Computed values

Crystal; Symmetry; Case; Theory; Remark; Result; expt.
(010) LaY5As6 surface; C2/m; 18.5 Å film; optB88-vdW; doubtful: it includes the strain energy of another functional's geometry; surface energy 1.6 J/m2; -
kesterite-type Cu2ZnGeS4; -; indium incorporated on the germanium sublattice, 1 in 4; DFT (r2SCAN); -; substitution energy -0.3 eV; -
ScTaNi4Ga2; Amm2; -; DFT (PBEsol); -; volume 14 Å³/atom; -
HfZrCoAs; -; (100) film, about 10 Å thick (on the ordered crystal's own axes), with Sb for the outermost As; hybrid DFT (HSE06); -; work function 4.1 eV; -
HfZrV4; F-43m; tungsten incorporated on the hafnium sublattice, 1 in 4; DFT (r2SCAN); -; substitution energy -0.3 eV; -
Sr3NbFe2O9; P-3m1; neutral missing strontium atom (site 1 of 2), 45-atom cell; hybrid DFT (HSE06); -; "density of states within about 0.4 eV of the Fermi level 0.052 states/eV per atom; spin polarisation near the Fermi level 98.95 %; net spin moment of the cell 25 μB; largest spin moment on one atom 3.766 μB"; -
(010) Ta5Sn surface; Cmmm; 13.7 Å film; DFT (r2SCAN); -; surface energy 3.1 J/m2; -
(11-20) Ru3Ni surface; P-6m2; 6.7 Å film; DFT (PBEsol); -; work function 4.6 eV; -
Fe2Co2Pd4AsP3; Fmm2; -; MACE-MPA-0 (machine-learned potential); -; bulk modulus 175 GPa; -
AlN; P42/mnm; indium incorporated on the aluminum sublattice, 1 in 32; GW (G0W0 from PBEsol); -; "computed widest gap near the Fermi level 4.990 eV; computed gap between filled and empty levels 4.990 eV"; undoped AlN (2H, P63mc): band gap = 6.2 eV (direct)
1T-HfS2; -; -; LDA (VWN); -; "computed widest gap near the Fermi level 0.870 eV; computed gap between filled and empty levels 0.870 eV"; band gap = 2.01 eV (CdI2-type layered hexagonal, single crystal, 300 K, optical absorption)
ZnPbF6; R-3; (10-10) surface, 7.6 Å film; sX-LDA; -; electron affinity 8.3 eV; -
(010) Cu2SnS3 surface; Fdd2; 5.7 Å film; r2SCAN+SOC; -; electron affinity 4.9 eV; -
MgYScAl; F-43m; (110) surface, 7.5 Å film; DFT (r2SCAN); -; work function 3.9 eV; -
(11-20) Hf4InC2As surface; P-6m2; 6.7 Å film; DFT (r2SCAN); -; surface energy 2.2 J/m2; -
AgBC4N4; P-43m; arsenic incorporated on the nitrogen sublattice, 1 in 16; DFT (r2SCAN); -; "lattice constant a 5.801 Å; mean distance from the doped site to its nearest neighbour 1.646 Å; change in volume per atom 3.022 %"; -